First-principles data

Task: estimate the HSE06@PBE result for the ZB AsGa(110) surface (14.2 Å film).
Answer: calculated bandgap energy 1.35 eV
In the lab, bulk AsGa (zincblende, F-43m) shows a band gap of 1.42 eV (297 K, earlier measurement quoted from literature).

Q: What does PBE+D3(BJ) give for MoSeS (P-3m1)?
A: The a is 3.212 Å, the lattice parameter c is 12.41 Å, the ρ_calc is 6.200 g/cc, the nearest-neighbor distance averaged over all atoms is 2.444 Å and the average interlayer spacing is 6.205 Å.

Q: What does PET-MAD-S 1.6 (machine-learned potential) give for CdSeTe₂Zn₂ (P3m1)?
A: The G_VRH is 19.75 GPa, the Hill Young's modulus EH is 51.74 GPa, the c11 is 72.87 GPa, the c12 is 28.78 GPa, the c13 is 29.60 GPa and the c33 is 87.89 GPa.

Q: What does DFT-PBEsol give for a neutral vacancy on the Sc sublattice (VSc) in As₄Sc₃Th (Pm-3m) (32-atom cell, from the pure elements)?
A: The defect formation enthalpy ΔHf is 4.23 eV.

Q: What does r²SCAN+D3(BJ) give for a film with its surfaces parallel to the (100) planes of Hf₂Pd (about 8 Å thick)?
A: The D(E) averaged from about 0.2 eV below to about 0.2 eV above EF is 0.674 states/eV per atom.

Task: estimate the hybrid DFT (HSE06) result for B₂CSe (R3m).
Answer: calculated widest band gap in the vicinity of the Fermi level 1.421 eV and calculated energy gap between occupied and unoccupied states 1.421 eV

Q: What does hybrid DFT (HSE06) give for the AlGa₃InP₅(11-20) surface (R3m) (7.8 Å film)?
A: The calculated bandgap energy is 2.03 eV.

Task: estimate the DFT-PBEsol result for TiTaAl2 (Pmmm) (remark: without LO-TO splitting).
Answer: highest Γ-point phonon frequency 320 1/cm

Task: estimate the MACE-MPA-0 (machine-learned potential) result for Ca4SeS3O12 (Pm).
Answer: atomic volume 14.5 Å³ per atom

Q: What does DFT-PBE give for a neutral Cr-on-Si antisite defect (CrSi) in a sheet of CrSiTe₃ (30-atom cell) (remark: doubtful)?
A: The electron affinity is 4.85 eV.

Task: estimate the DFT (LDA) result for MnP-type PtGe (Pnma).
Answer: D(E) averaged from about 0.2 eV below to about 0.2 eV above EF 0.262 states/eV per atom

Q: What does rev-vdW-DF2 give for Cu₃SSe₃Ta (R3m)?
A: The hole eff. mass (directional harmonic avg.) is 0.616 m_0.

Task: estimate the PET-OMat-S+D3(BJ) (machine-learned potential) result for AlInSeTe (Pm).
Answer: K0 27 GPa

Q: What does GFN1-xTB (tight binding) give for Al₃BGaInP₆ (Cm)?
A: The atomic volume is 20.6 Å³ per atom.

Task: estimate the DFT (LDA) result for the IrO₄Ti(100) surface (Cmmm) (6.4 Å film).
Answer: work function Φ 5.91 eV

Q: What does PBE+D3 give for MgCdI4 (P21/m) (remark: doubtful)?
A: The hole eff. mass (directional harmonic avg.) is 1.472 m_0.